Computed values

RbH3O2 (Cmc2_1, No. 36), Cs_Rb defect, 1-in-6 replacement
functional: LDA
calculated largest spacing between adjacent energy levels near the Fermi level: 4.003 eV
calculated energy separation between the highest filled and lowest empty states: 4.003 eV

Cu3Sn (I4/mmm, No. 139), (100) surface plane, 9.6 Å thick
functional: MS-PBEl
remark: doubtful: it includes the strain energy of another functional's geometry
E_surf: 1.09 J/m²

CoPd (P-6m2, No. 187), Al_Co defect (next to 9 Co and 3 Pd), doped with 25% aluminum
functional: LDA (VWN)
N(E) within ~0.4 eV of EF: 1.012 states/eV per atom
spin polarisation of the electronic states near the Fermi level: -50.89 %
cell spin magnetic moment: 5.761 Bohr magnetons
highest spin magnetic moment among all atomic sites: 1.988 Bohr magnetons

BaZnSe2 (Pnma), (001) surface, 7.6 Å film
functional: HSE06
calculated bandgap energy: 2.63 eV

tetragonal Rh2CoSb, (100) surface plane, 3.9 Å thick
functional: HSE06
calculated bandgap energy: 0.00 eV

CuGaSi2O6 (R3, No. 146), neutral Ga_Si defect (site 2 of 2), supercell size: 40 atoms, reference: pure elements
functional: HSE06
remark: doubtful: it includes the strain energy of another functional's geometry
formation energy: 2.86 eV

tetragonal SrTiO3, Ge_Ti defect, 1-in-8 replacement
functional: LDA
remark: doubtful: it includes the strain energy of another functional's geometry
substitutional energy: 4.34 eV

InAl5As5Sb (Cm, No. 8), neutral Vac_Al defect (site 4 of 5), supercell of 36 atoms
functional: HSE06
remark: doubtful
cell spin magnetic moment: 0.500 Bohr magnetons
highest spin magnetic moment among all atomic sites: 0.112 Bohr magnetons

La3Ag2Al4 (C2/m, No. 12)
functional: SevenNet-l3i5 (machine-learned potential)
average volume per atom: 25.0 Å³ per atom

FeAlSi (I4mm), neutral Al vacancy, 27-atom cell
functional: r²SCAN
N(E) within ~0.4 eV of EF: 0.194 states/eV per atom
spin polarisation of the electronic states near the Fermi level: 38.81 %
cell spin magnetic moment: 6 Bohr magnetons
highest spin magnetic moment among all atomic sites: 0.996 Bohr magnetons

AgTlRhF6 (P312, No. 149), neutral Tl_i defect, supercell of 27 atoms
functional: HSE06
N(E) within ~0.4 eV of EF: 0.140 states/eV per atom
spin polarisation of the electronic states near the Fermi level: -99.96 %
cell spin magnetic moment: 2 Bohr magnetons
highest spin magnetic moment among all atomic sites: 0.413 Bohr magnetons

Y6Ga2Se9S3 (P1, No. 1)
functional: MACE-MPA-0 (machine-learned potential)
average volume per atom: 25.6 Å³ per atom

TlZnCl3 (Cc, No. 9), neutral Zn_Tl defect, supercell of 30 atoms
functional: r²SCAN
calculated largest spacing between adjacent energy levels near the Fermi level: 2.084 eV
calculated energy separation between the highest filled and lowest empty states: 1.465 eV

α-quartz SiO2 (P3_221, No. 154), (0001) surface plane, 7.3 Å thick
functional: HSE06@PBE
ionisation energy: 9.80 eV
experimental value: SiO2 (amorphous): ionisation energy = 9.4 eV

BeHg3S4 (I-42m, No. 121), Ag_Hg defect (site 1 of 2), 1-in-24 replacement
functional: HSE06
remark: doubtful: the k-mesh, or the interpolation on it, may be too coarse
calculated largest spacing between adjacent energy levels near the Fermi level: 1.056 eV

AuNi5Te8 (I-4m2, No. 119), Pt_Ni defect (4-fold site), 1-in-10 replacement
functional: MS1
N(E) within ~0.4 eV of EF: 0.550 states/eV per atom

Ga2Te5 (I4/m), Ta substituting for Ga, 1 in 8
functional: HSE06
calculated largest spacing between adjacent energy levels near the Fermi level: 0.534 eV
calculated energy separation between the highest filled and lowest empty states: 0.534 eV
cell spin magnetic moment: 2 Bohr magnetons
highest spin magnetic moment among all atomic sites: 1.233 Bohr magnetons
experimental value: Ga2Te5 (I4/m): smallest direct gap = 1.36 eV (film, optical absorption corrected for scattering)

Pt2NiAgAl6 (P3m1, No. 156)
functional: PBEsol
lowest optical phonon frequency at Γ (imaginary shown as negative): 69.99 1/cm

PtO2 (Pa-3, No. 205), (110) surface plane, 10.4 Å thick
functional: PBEsol
E_surf: 1.84 J/m²

Zr8NO2, slab cut parallel to the (10-10) plane, ca. 12 Å thick, in the ordered crystal's own setting
functional: TM
N(E) within ~0.2 eV of EF: 0.930 states/eV per atom

SrCaLa2In4 (R-3m, No. 166), Ag_In defect (14-fold site), 1-in-16 replacement
functional: HSE06
substitutional energy: 0.42 eV

MgRhSb (F-43m, No. 216), (110) surface plane, 8.7 Å thick
functional: r²SCAN
N(E) within ~0.2 eV of EF: 0.535 states/eV per atom

Bi5SbS3Te6 (Cm, No. 8), atomically thin sheet, 1-layer-thick film
functional: r2SCAN+D3(BJ)
mean nearest-neighbour (NN) spacing: 2.931 Å
geometric thickness (center to center of the outermost atoms): 7.659 Å
lattice parameter a: 4.233 Å
b-axis lattice constant: 22.01 Å

Ba3Nb2S7 (I4/mmm), neutral S interstitial, 24-atom cell, from the pure elements
functional: HSE06
remark: doubtful: it includes the strain energy of another functional's geometry
formation energy: 0.70 eV

Ca2Ta3NbRu6 (I4mm, No. 107)
functional: HSE12s
calculated bandgap energy: 0.00 eV

Pt5Cu (C2/m, No. 12), (100) surface plane, 17.4 Å thick
functional: MS1
work function φ: 5.82 eV

K4Ag2SbBi (Amm2, No. 38), neutral Vac_K defect (site 2 of 2), supercell of 32 atoms
functional: MS1
calculated largest spacing between adjacent energy levels near the Fermi level: 1.209 eV
calculated energy separation between the highest filled and lowest empty states: 0.000 eV

CrSb3S8 (R-3m, No. 166), neutral F_i defect, supercell of 24 atoms
functional: r2SCAN+rVV10
N(E) within ~0.4 eV of EF: 0.267 states/eV per atom
spin polarisation of the electronic states near the Fermi level: -6.24 %
cell spin magnetic moment: 3.1 Bohr magnetons
highest spin magnetic moment among all atomic sites: 2.603 Bohr magnetons

TaTi3V6W2 (R3m, No. 160)
functional: HSE12s
N(E) within ~0.4 eV of EF: 1.296 states/eV per atom
alloy formation enthalpy from the R-3m parent compounds Ta2V3W and Ti2V3W: 1.956 meV atom⁻¹

CoNiZnGe (F-43m, No. 216)
functional: PBEsol
N(E) within ~0.2 eV of EF: 0.704 states/eV per atom
Fermi velocity averaged over the Fermi surface: 3.735 10⁵ m/s
spin polarisation of the electronic states near the Fermi level: -24.41 %
G_Hill: 30.11 GPa
VRH Young's modulus: 85.71 GPa
elastic tensor component C11: 187.9 GPa

Ca3MnNiO6 (R-3c, No. 167), neutral Vac_Mn defect, supercell of 44 atoms
functional: r²SCAN
remark: not the ground state
mean radial shift ⟨Δr⟩ of the defect's first neighbours (negative if inward): 0.135 Å
greatest distance moved by any host atom: 0.564 Å

Zr4FeGa (P4/mcc, No. 124), (110) surface plane, 4.6 Å thick
functional: HISS
N(E) within ~0.2 eV of EF: 0.893 states/eV per atom